* RuCoNiSi6 (No. 44): GGA-PBEsol volume 13.4 Å³/atom
* Fe3Pt12Cu (No. 123): r2SCAN meta-GGA (remark: not the ground state) volume 14.6 Å³/atom
* V2MoO6 (No. 162), ε_biax = +2.4% in the (0001) plane: GGA-PBEsol volume 10.2 Å³/atom
* KGaSiS4 (No. 82), I-4 chemical order, 33% hetero-pairs: SevenNet-l3i5 (machine-learned potential) volume 26.9 Å³/atom
* Zn4Pd2GaAl (P-6m2): GGA-PBEsol volume 15.2 Å³/atom
* RbBe4As2P (C2/m): r2SCAN meta-GGA volume 17.3 Å³/atom
* Heusler NbNi2Sn: rSCAN volume 14.6 Å³/atom [observed: volume 14.74 Å³/atom (diffraction)]
* La2Cu2O5 (Pbam), +1.2% biaxial strain in the (001) plane: HSE06 hybrid DFT volume 12.6 Å³/atom [observed: unstrained La2Cu2O5 (Pbam): volume 12.44 Å³/atom (10 K, diffraction)]
* Zn6NAsBi2 (No. 225): MACE-MPA-0 (machine-learned potential) volume 19.2 Å³/atom
* BaTeBr (No. 71): r2SCAN meta-GGA volume 40.1 Å³/atom
* YScAl4N6 (Pm), -1.2% uniaxial strain along [001]: GGA-PBEsol volume 9.9 Å³/atom
* La4IrRh3Au2 (No. 8), +0.75% [100] uniaxial strain: SevenNet-0 (machine-learned potential) volume 24.0 Å³/atom
* Hf2SSeTe2 (No. 25), pressurized to 1.5 GPa: r2SCAN meta-GGA volume 28.1 Å³/atom
* Rh2MnIn (P4/mmm), spins parallel: GGA-PBEsol volume 14.8 Å³/atom
* TaNb6WC4 (No. 156), ε_biax = +0.5% in the (0001) plane: GGA-PBEsol volume 13.7 Å³/atom
* ZrTa3C4 (No. 12), +0.8% [100] uniaxial strain: PET-OMAD-S (machine-learned potential) volume 11.3 Å³/atom
* MgSc2Ni (P4/mmm): r2SCAN meta-GGA volume 19.7 Å³/atom
* Sr4Sb2Se (No. 139): r2SCAN meta-GGA volume 39.2 Å³/atom
* Nb6MnMg (No. 200), -0.8% [111] uniaxial strain: OFR2 volume 16.8 Å³/atom
* NbSn3Se8 (No. 164): rev-vdW-DF2 volume 25.1 Å³/atom
* VReSe4 (No. 8), pressurized to 2 GPa: r2SCAN+D3(BJ) volume 19.3 Å³/atom
* CaPb2S3 (No. 164): DFT-LDA volume 24.0 Å³/atom
* PdCu (Pmmn): HSE06 hybrid DFT volume 13.6 Å³/atom [observed: PdCu (Pm-3m): volume 13.34 Å³/atom (diffraction)]
* cubic Ba2BiTaO6 (No. 225): AM05 volume 15.8 Å³/atom